{"formula": "moissanite-6H (SiC)", "case": "initial structure: P63mc, variant 1", "xc": "GGA-PBEsol", "remark": "without LO-TO splitting", "ω_max(Γ) [cm-1]": 931, "experiment": "SiC (3-layer polytype, F-43m): highest zone-centre phonon = 795 cm⁻¹ (Raman)"}
{"formula": "hexagonal KNbO2", "sg": "P6_3/mmc, #194", "xc": "DFT-LDA", "remark": "without LO-TO splitting", "ω_max(Γ) [cm-1]": 679}